Calculated properties

HSE06 run on RbAlSn2Te6 (space group No. 1) finished: calculated minimum vertical gap between the valence and conduction bands = 1.73 eV
r2SCAN run on MoCo2B4 (space group Immm) finished: volume = 8.1 Å^3/atom [observed: volume = 8.34 Å³/atom (diffraction)]
r2SCAN run on Pu3Ga4Al5 (space group No. 123) finished: volume = 19.3 Å^3/atom
PBE run on BaBOF3 (space group No. 9) finished: volume = 13.8 Å^3/atom [observed: BaBOF3 (Pnma): volume = 14.17 Å³/atom (diffraction)]